DFT results

[hybrid DFT (HSE06)] Ba2CdWO6 (R-3, rhombohedral): calculated lowest direct bandgap = 4.85 eV, calculated density = 7.61 g cm⁻³, formation energy ΔE_cp relative to the most competing phases = -29 meV/atom
[hybrid DFT (HSE06)] ZnGeTeO6 (P312, trigonal): calculated lowest direct bandgap = 4.24 eV, calculated density = 6.16 g cm⁻³, formation energy ΔE_cp relative to the most competing phases = -2 meV/atom
[hybrid DFT (HSE06)] ZnTe (F-43m): calculated lowest direct bandgap = 2.24 eV; vs measured: band gap 2.28 eV (cubic, 300 K, direct)
[hybrid DFT (HSE06)] TlAsF6 (R-3, rhombohedral): calculated lowest direct bandgap = 6.18 eV
[r²SCANh] LaScH6 (R-3, rhombohedral): calculated lowest direct bandgap = 1.78 eV, calculated density = 4.01 g cm⁻³
[hybrid DFT (HSE06)] LiVO3 (R3c, rhombohedral): calculated lowest direct bandgap = 4.08 eV; vs measured: LiVO3 (C2/c): band gap 3.1 eV (powder, 295 K, diffuse reflectance)
[r²SCANh] HgSnP2Se6 (P-1, triclinic): calculated lowest direct bandgap = 2.15 eV, calculated density = 5.13 g cm⁻³
[HSE06+D3] Cs2AgScCl6 (Fm-3m, cubic): calculated lowest direct bandgap = 4.99 eV, calculated density = 3.77 g cm⁻³, formation energy ΔE_cp relative to the most competing phases = -12 meV/atom
[hybrid DFT (HSE06)] Si(OH)F3 (P-1, triclinic): calculated lowest direct bandgap = 9.22 eV
[hybrid DFT (HSE06)] Tl2Be5S6 (P-4m2, tetragonal): calculated lowest direct bandgap = 2.68 eV, calculated E_g (with SOC) = 2.39 eV
[hybrid DFT (HSE06)] KBH4 (F-43m): calculated lowest direct bandgap = 7.48 eV
[hybrid DFT (HSE06)] ZnC2O4 (P21/c, monoclinic): calculated lowest direct bandgap = 5.20 eV
[hybrid DFT (HSE06)] LuBi(BO3)2 (R-3): calculated lowest direct bandgap = 5.38 eV
[hybrid DFT (HSE06)] NaBaP (P63/mmc, hexagonal): calculated lowest direct bandgap = 1.50 eV
[r²SCAN+rVV10] ZrIBr (P-6m2, hexagonal): calculated lowest direct bandgap = 1.20 eV
[hybrid DFT (HSE06)] SbBO4 (I41/amd, tetragonal): calculated lowest direct bandgap = 3.57 eV
[hybrid DFT (HSE06)] KCd4V3O12 (C2/c, monoclinic): calculated lowest direct bandgap = 4.11 eV
[hybrid DFT (HSE06)] Al3AsSe2S (Amm2): calculated lowest direct bandgap = 2.90 eV
[hybrid DFT (HSE06)] K2TlAgF6 (R3, rhombohedral): calculated lowest direct bandgap = 3.52 eV
[HSE06+D3] Zn2P2Se6 (R-3): calculated lowest direct bandgap = 2.64 eV, calculated density = 5.14 g cm⁻³
[hybrid DFT (HSE06)] RbPb2Ta3O10 (Amm2, orthorhombic): calculated lowest direct bandgap = 4.52 eV
[hybrid DFT (HSE06)] RbGaSi2Te6 (P1, triclinic): calculated lowest direct bandgap = 2.33 eV
[hybrid DFT (HSE06)] V2O5 (P212121, orthorhombic): calculated lowest direct bandgap = 3.05 eV; vs measured: V2O5 (Pmmn): smallest direct gap 2.3 eV (powder, diffuse reflectance)
[hybrid DFT (HSE06)] Bi2ThO5 (C2/m, monoclinic): calculated lowest direct bandgap = 3.67 eV